Calculated properties

crystal  symmetry  system  functional  result  experiment
rock-salt boron monophosphide  -  -  GFN1-xTB (tight binding)  volume 11 Å³ per atom  BP (F-43m): volume 11.77 Å³/atom (diffraction)
Ti3Mo3Al2C4  P3m1, no. 156  under 5 GPa  PBEsol  density of states within about 0.4 eV of the Fermi level 0.404 states/eV per atom  -
SrPdF4  I4/mcm, no. 140  using the BaPdF4 cell parameters  PBEsol  mean electron effective mass 1.91 electron masses  -
ordered MgSnS0.5Te1.5  Pmmm, no. 47  +4.5% equibiaxial strain in (001)  SevenNet-l3i5 (machine-learned potential)  volume 29 Å³ per atom  -
SnSi5Ge6  C2, no. 5  +3% strain along the [010] axis, no transverse cell relaxation  AM05  hole mass (harmonic mean over directions) 0.091 m_e; energy relative to the unstrained cell 7.711 meV/atom; uniaxial stress, positive in tension 3.640 GPa  -
BaCo4In2Ge4  I-42m  -  PBE  volume 18 Å³ per atom  -
InScN2  P3m1  -  LDA  lowest optical phonon at the zone centre (negative if imaginary) 123.6 cm⁻¹  -
In4SbBi3  Amm2, no. 38  under uniaxial strain of +1.6% in the [010] direction  PBEsol  lattice constant a 4.795 Å; lattice constant b 9.976 Å; lattice constant c 9.670 Å; density 8.672 g/cm³; mean distance to the nearest neighbour 3.072 Å; shortest distance from Sb to its first shell of neighbours 3.009 Å  -
TiWO5  Amm2, no. 38  -  PBE  volume 13 Å³ per atom  -
Ga6NP5  C222  -  LDA  hole mass (harmonic mean over directions) 0.187 m_e  -
HgSiNBi  P3m1  -  optB88-vdW  elastic Debye temperature 126.5 K  -
Ti3Co3Ge2Si  P-6, no. 174  under 12 GPa  PBEsol  lattice constant a 5.917 Å; lattice constant c 3.662 Å; density 7.385 g/cm³; mean distance to the nearest neighbour 2.354 Å; shortest distance from Ge to its first shell of neighbours 2.316 Å; longest distance from Ge to its first shell of neighbours 2.578 Å  -
Ru2Ir3Si10  I4/mmm, no. 139  -  LDA  volume 15 Å³ per atom  -
tungstic oxide  P4/nmm, no. 129  [001], [110] shear strain component = +3%  PBE  mean distance to the nearest neighbour 1.841 Å; longest distance from W to its first shell of neighbours 1.915 Å  -
3R-LiTiS2  R-3m  -  MACE-MPA-0 (machine-learned potential)  volume 16 Å³ per atom  LiTiS2 (P-3m1): volume 16.03 Å³/atom (diffraction)
ordered Hf0.5Zr0.5N  P-6m2, no. 187  -1.5% equibiaxial strain in (11-20)  PET-MAD-S 1.6 (machine-learned potential)  volume 11 Å³ per atom  -